In the lab, CuGaSe2 (I-42d) shows a = 5.618, c = 11.01 Å (chalcopyrite, 298 K). chalcopyrite CuGaSe₂ was studied in HSE06 hybrid DFT, where its lattice constant a equals 5.648 Å and its lattice constant c equals 11.113 Å.

When Al2 Y1 (Fd-3m) is measured, the bulk modulus is 80 GPa. Within vdW-DF2, Al2 Y1 [#227] is found to have a bulk modulus of 76 GPa.

When RbI (Fm-3m) is measured, the Debye temperature is 115 K (NaCl type). B1 RbI was studied in B3LYP, where its Debye temperature equals 107 K.

Experimentally, SbI3 (R-3) has a band gap of 2.3 eV. Within HSE06 hybrid DFT, rhombohedral SbI₃ (geometry from r2SCAN plus rVV10 nonlocal correlation) is found to have a computed band gap of 2.60 eV.

chalcopyrite-type ZnSiP₂ was studied in optB88-vdW, where its isotropic shear modulus equals 54.4 GPa, its isotropic Young's modulus equals 134 GPa, its isotropic Poisson's ratio equals 0.235, its elastic constant C11 equals 135 GPa, its elastic constant C12 equals 56.6 GPa and its elastic constant C13 equals 61.4 GPa.

In the lab, GaTe (C2/m) shows a band gap of 1.8 eV (layered, 0 K). monoclinic GaTe [#12] (geometry from r2SCAN plus rVV10 nonlocal correlation) was studied in HSE06 with spin-orbit coupling, where its computed least direct gap equals 1.64 eV.

Within r2SCAN0, Al1 O3 Pr1 [#167] is found to have a bulk modulus of 217 GPa.

When LuN (Fm-3m) is measured, the band gap is 1.6 eV (rock-salt). Within r2SCANh, rock-salt LuN (single point on the r2SCAN geometry) is found to have a computed band gap of 0.82 eV.

When SrGa2O4 (phase not stated) is measured, the optical gap is 4.7 eV (optical absorption). SrGa2O4 [P21/c] was studied in DFT-LDA, where its computed band gap equals 3.27 eV.

Within HSE06+D3, RbTiO(PO4) [Pna21] is found to have an energy of formation of -2.78 eV/atom.

In the lab, CoCr2O4 (Fd-3m) shows a volume of 10.34 Å³/atom (diffraction). spinel CoCr₂O₄ [#227] was studied in DFT-LDA, where its volume equals 9.5 Å³/atom.

Experimentally, Ba3Zr2S7 (P42/mnm) has a = 7.071, c = 25.418 Å (n=2 Ruddlesden-Popper, tetragonal, single crystal, 100 K, single-crystal X-ray diffraction). Ruddlesden-Popper Ba₃Zr₂S₇ [#136] was studied in DFT-LDA, where its lattice constant a equals 6.996 Å and its lattice constant c equals 24.790 Å.

In experiments on Cr7C3 (Pnma), the formation enthalpy is -149.2 kJ/mol (298 K, adiabatic oxygen combustion calorimetry). Cr7C3 [Pnma] was studied in RPBE, where its energy of formation equals -0.06 eV/atom.

Experimentally, Ba4 Cu3 Ge20 (Pm-3n) has a volume of 22.53 Å³/atom (diffraction). Ba4 Cu3 Ge20 [#223] was studied in revPBE, where its volume equals 23.9 Å³/atom.

Na2 O13 Ti6 [#12] was studied in r2SCAN meta-GGA, where its lattice constant a equals 15.103 Å, its lattice constant b equals 3.727 Å, its lattice constant c equals 9.204 Å and its cell angle β equals 98.97 degrees.

As measured, CdCr2O4 (Fd-3m) has a volume of 11.34 Å³/atom (diffraction). spinel CdCr₂O₄ was studied in PBE0, where its volume equals 11.3 Å³/atom.

Experiment gives LiCaAlF6 (P-31c) a = 5.008, c = 9.643 Å. LiCaAlF₆ (LiCAF) was studied in revPBE+D3, where its lattice constant a equals 5.066 Å and its lattice constant c equals 9.706 Å.

In the lab, Al1 N1 (P63mc) shows a C33 of 395 GPa (hexagonal, single crystal, 298 K), a C44 of 125 GPa (wurtzite, 298 K) and a C66 of 135 GPa (wurtzite, 300 K, from (C11-C12)/2). Within B3LYP, Al1 N1 is found to have an elastic constant C33 of 390 GPa, an elastic constant C44 of 126 GPa and an elastic constant C66 of 140 GPa.

When Bi1 S2 Tl1 (R-3m) is measured, the volume is 26.59 Å³/atom (295 K, diffraction). Bi1 S2 Tl1 [#166] was studied in HSEsol, where its volume equals 26.2 Å³/atom.

Within B3LYP, B6 Na3 O13 V1 [#19] (single point on the r2SCAN geometry) (remark: it relaxed far from the starting structure) is found to have a computed least direct gap of 5.42 eV.

Cr2 O4 Zn1 [#227] was studied in r2SCAN meta-GGA, where its elastic constant C33 equals 277 GPa, its elastic constant C44 equals 91.8 GPa and its elastic constant C66 equals 91.8 GPa.

When NiB (Cmcm) is measured, the formation enthalpy is -46.4 kJ/mol (orthorhombic, 298 K). NiB [Cmcm] was studied in r2SCAN+D4, where its energy of formation equals -0.27 eV/atom.

Within r2SCAN0, Ni1 P1 S3 [#12] is found to have a volume of 19.8 Å³/atom.

As measured, NaF (Fm-3m) has a C44 of 28.22 GPa (NaCl type, single crystal, 300 K, adiabatic). rock-salt NaF [Fm-3m] was studied in r2SCAN+D4, where its elastic constant C33 equals 121 GPa, its elastic constant C44 equals 28.9 GPa and its elastic constant C66 equals 28.9 GPa.

Measurements on Ti2GeC (P63/mmc) find a bulk modulus of 211 GPa (MAX phase). Ti2GeC MAX phase [P63/mmc] was studied in revPBE, where its bulk modulus equals 148 GPa.

A15 Nb₃Ir was studied in HSE06+D3, where its net moment equals 0.00 μB/atom.

When Cu2CdSiS4 (Pmn21) is measured, the band gap is 2.45 eV (orthorhombic). Within SCAN, Cu2CdSiS4 [Pmn21] is found to have a computed band gap of 1.41 eV.

As measured, ZrW2O8 (P213) has a band gap of 4.0 eV. α-ZrW₂O₈ (single point on the r2SCAN geometry) was studied in G₀W₀@r2SCAN, where its computed band gap equals 5.99 eV.

Experimentally, F4 Sn1 (I4/mmm) has a formation enthalpy of -1188 kJ/mol (298.15 K). Within vdW-DF-cx, F4 Sn1 [#139] is found to have an energy of formation of -2.42 eV/atom.

Experimentally, Lu (P63/mmc) has a shear modulus of 27.2 GPa (hcp, 300 K), a Young's modulus of 68.4 GPa (hcp, 300 K), a Poisson's ratio of 0.261 (298 K), a C11 of 86.2 GPa (single crystal), a C12 of 32 GPa (single crystal, ultrasonic) and a C13 of 28.1 GPa (hcp, single crystal, 147.4 K). hcp Lu was studied in RPBE, where its isotropic shear modulus equals 28.8 GPa, its isotropic Young's modulus equals 70.7 GPa, its isotropic Poisson's ratio equals 0.226, its elastic constant C11 equals 84.6 GPa, its elastic constant C12 equals 28.0 GPa and its elastic constant C13 equals 19.2 GPa.

Experimentally, CsCl (Pm-3m) has a band gap of 8.3 eV. α-CsCl (geometry from r2SCAN plus rVV10 nonlocal correlation) was studied in QSGW with the vertex, where its computed least direct gap equals 8.56 eV.

Within r2SCAN0, As2 Mn2 Zn1 [#164] is found to have a computed least direct gap of 2.25 eV.